We ran r²SCAN on Cu3Si (I4/mmm) and found that its cell volume per atom is 11.6 A^3/atom.

When Cl1 Ho1 O4 W1 (P4/nmm, #129) is calculated with G0W0@r²SCAN (remark: 4f levels left out), the smallest direct energy gap from single-shot GW with r²SCAN orbitals and eigenvalues is 7.03 eV and the ΔEg (direct minus fundamental, G0W0 from r²SCAN) is 0.00 eV.

We ran r²SCAN on MoIr2 (P21/m) and found that its E_f is -0.36 eV per atom.

When Cs1 Lu1 Te4 Zn2 (P-3m1, #164) is calculated with r²SCAN+rVV10, the elastic shear modulus is 20 GPa and the Young's modulus (Y) is 51 GPa.

We ran r²SCAN on SrIrO4 (Pbcn) and found that its Wulff-averaged surface energy is 0.70 J/m2, its percentage area of the main crystallographic form in the equilibrium habit is 40 %, its flatness of the equilibrium crystal shape is 1.09, its elongation of the equilibrium crystal shape is 1.18, its sphericity (Wulff construction) is 0.92 and its formation energy of a 5-nanometer particle is -1.563 eV per atom.

When As2 Rb3 Sc1(010) (Ibam, #72) is calculated with r²SCAN, the specific surface energy is 0.18 J/m2.

We ran r²SCAN on Ir8 K24 O33 (Amm2, #38) and found that its E_f is -1.38 eV per atom.

We ran r²SCAN+rVV10 on Ag5 Au1 Bi1 Cs12 Se4 Ta5 Te20 (F222, #22) and found that its density ρ is 5.57 g cm⁻³ and its cohesive energy (E_coh) is 3.55 eV per atom.

We ran r²SCAN on Al2 As2 Cs1 Ru4 (P4/mmm, #123) and found that its density ρ is 6.96 g cm⁻³, its cohesive energy (E_coh) is 4.71 eV per atom and its total DOS at the Fermi energy is 0.853 per eV per atom.

We ran DFT-LDA on Ni5 Zn8 (I-43m, #217) and found that its net spin moment is 0.00 μB per atom.

We ran HSE on Hf1 O17 V6 (C2, #5) (elements: metals) and found that its lowest E_f (antisite pair) is 0.83 eV.

We ran GGA-PBEsol on Ge1 N2 Sr1 (I-42d, #122) and found that its density ρ is 5.52 g cm⁻³.

When Tl2Ba5F12 (R-3m) is calculated with HSE, the computed min. direct gap is 4.26 eV.

When Ba3 C6 Ni1 (P6_3/m, #176) is calculated with r²SCAN+rVV10, the density ρ is 3.97 g cm⁻³, the energy relative to the most stable decomposition products is 65 meV/atom and the cohesive energy (E_coh) is 5.91 eV per atom.

When BaCu2SnS4 (P3121) is calculated with HSE, the computed band-gap energy is 1.77 eV. In experiments on it, the band gap is 1.88 eV (UV-vis diffuse reflectance).

When Os1 P4 Si2 (Pc, #7) is calculated with an optimally tuned hybrid (PBE-based), the tuned fraction of short-range exact exchange is 9.7 % and the spread of the Wannier function used for tuning is 2.38 Å².